First-principles data

LDA run on CoNiCdGe in P4mm, (110) surface, 6.0 Å film finished: work function φ = 4.67 eV
PBEsol run on fcc Ca, (110)-oriented surface, 9.6 Å thick finished: work function φ = 2.87 eV [experiment: Ca (Fm-3m): work function 2.87 eV]
PBE run on orthorhombic NiGe in Pnma, (001)-oriented surface, 11.5 Å thick finished: work function φ = 4.36 eV
PBE run on alpha-VSr₂O₄ in I4/mmm, (001)-oriented surface, 12.6 Å thick finished: work function φ = 1.79 eV
PBEsol run on Hf2ZrC3 in Immm, (010) surface, 4.6 Å film (remark: doubtful) finished: work function φ = 3.09 eV
LDA run on Pt2Mo-type Ni₂V in Immm, (100)-oriented surface, 3.8 Å thick finished: work function φ = 4.69 eV
PBEsol run on orthorhombic FeCo in Cmmm, (100)-oriented surface, 6.9 Å thick finished: work function φ = 4.17 eV
rev-vdW-DF2 run on NiSnO2Cl2 in Pmm2, sheet, 1 layer (remark: doubtful) finished: work function φ = 4.95 eV
rev-vdW-DF2 run on ZrSeTe in P3m1, sheet, 1 layer finished: work function φ = 5.11 eV
RPBE run on FeCu in P4/mmm, (110) surface, 5.2 Å film finished: work function φ = 4.31 eV
PBE run on Ni2GeSi, (001) film, about 12 Å thick (on the ordered crystal's own axes) finished: work function φ = 4.43 eV
PBE run on ordered Zr₀.₅Ti₀.₅Se₂, nanosheet finished: work function φ = 5.32 eV
r²SCAN+rVV10 run on monoclinic Mo₃Nb₂ in C2/m, (100)-oriented surface, 6.5 Å thick finished: work function φ = 4.11 eV
PBEsol run on Ni₃S₂, (101̄1) slab, ≈8 Å thick, Ni → Cr substitution at the outermost Ni sites finished: work function φ = 3.68 eV
PBE run on Pt2Si in I4/mmm, (100) surface, 9.9 Å film finished: work function φ = 5.20 eV [experiment: Pt2Si (I4/mmm): work function 5.6 eV]
PBE run on trigonal Ti₂HfN₃ in P3̄m1, (101̄0)-oriented surface, 5.4 Å thick finished: work function φ = 4.10 eV